Crystal & Symmetry & Case & expt. & Functional & Volume [Å³/atom] \\
\hline
tetragonal GaN & P4$_2$/mnm & - & GaN (P63mc): volume = 11.52 Å³/atom (diffraction) & GFN1-xTB (tight binding) & 13.6 \\
cubic SmNaK$_2$Cl$_6$ & Fm$\bar{3}$m & - & - & DFT (r2SCAN) & 30.4 \\
cubic ordered TlCd$_{0.5}$Zn$_{0.5}$F$_3$ & Fm$\bar{3}$m & - & - & optB88-vdW & 16.0 \\
tetragonal ordered MgSi$_{0.25}$Ge$_{0.75}$N$_2$ & P$\bar{4}$ & - & - & DFT (r2SCAN) & 11.4 \\
triclinic MoTaTi$_2$C$_3$ & P$\bar{1}$ & P-1 order with 60% unlike pairs & - & DFT (PBEsol) & 11.6 \\
cubic Sn$_2$Ru & Fm$\bar{3}$m & - & Sn2Ru (I4/mcm): volume = 19.37 Å³/atom (diffraction) & DFT (r2SCAN) & 21.2 \\
rhombohedral Ti$_5$Sc$_3$N$_8$ & R$\bar{3}$m & +2% uniaxial strain along [1-100] & - & DFT (r2SCAN) & 10.3 \\
InSnBi & Pnma & - & - & DFT (PBEsol) & 28.3 \\